DFT results

r2SCAN+rVV10, from the Fermi surface predicts that NaNi2As2 (R-3, no. 148) has an average plasma frequency ω_p of 3.17 eV.
PBEsol gives NaCa2Cu6Ge6 (I4/mmm) an atomic volume of 16.9 Å3/atom.
r2SCAN predicts that IrSbAs (P2_1/c, no. 14) has a static dielectric constant κ of 29.6.
rev-vdW-DF2 gives β-TiCl3 (P63/mcm) a net magnetization of 0.00 μB per atom.
r2SCAN+D4 gives GaNbOCl5 (P-1, no. 2) a ΔE_f of -1.69 eV atom⁻¹.
r2SCAN+rVV10 predicts that Na2Li(SH)3 (Cm, no. 8) has a calculated density of 1.70 g/cc, an E_hull (compound itself excluded from the hull) of 21 meV per atom and an E_coh per atom of 3.05 eV atom⁻¹.
RPBE against the same mixture predicts that kagome metal potassium vanadium antimonide (compare: mixture) has a ΔE_RPBE vs. competing-phase mixture of -70 meV per atom.
derived from perturbation theory for the dielectric response (r2SCAN) gives K3ScCl6 (P2_1/c, no. 14) a refractive index for light polarised along the slowest principal axis of 1.65 and a largest principal Born effective charge of Sc of 3.66 e.
r2SCAN+rVV10 predicts that GeS (germanium monosulfide) (Cmcm, no. 63) has a net magnetization of 0.00 μB per atom.
PBEsol predicts that Ni3Pd3Ge2Si (P-62m, no. 189) has a minimum eigenvalue of the electron-phonon resistivity tensor ρ_e-ph at 300 K of 16.08 uOhm cm, a resistivity anisotropy ρ_max/ρ_min of 1.13, a phonon-limited electrical resistivity at 77 K from the Ziman formula of 3.00 uOhm cm, a phonon-limited (1/ρ)(dρ/dT) at T = 300 K of 0.36 % per K, a Drude relaxation time at 300 K of 19.3 fs and an unscreened plasma energy ħω_p calculated with the PBEsol functional of 3.82 eV.
r2SCAN+rVV10 predicts that Cu3In3Se4Br4 (P-4) has a calculated density of 5.21 g/cc, an E_hull (compound itself excluded from the hull) of 35 meV per atom and an E_coh per atom of 3.27 eV atom⁻¹.
r2SCAN predicts that NaTaO3 (sodium tantalum oxide) (R3c, no. 161) has an atomic volume of 11.8 Å3/atom. Experiment gives NaTaO3 (Pnma) a volume of 12.54 Å³/atom (diffraction).
PBEsol, from the optical spectrum gives PtTlBi (F-43m, no. 216) (wavelength: 633, thickness: 10) a plasma frequency of the conduction electrons of 6.11 eV.
r2SCAN+rVV10 gives LaAu3 (Pmmn, no. 59) a calculated VBM–CBM gap of 0.00 eV.
HSE06 predicts that Au2SO3 (R-3, no. 148) has a calculated VBM–CBM gap of 2.81 eV.
r2SCAN, of the electrons alone, at long wavelengths gives NaAs4O6Cl (C2/m, no. 12) a linear birefringence of 0.308 and a refractive index of 1.890.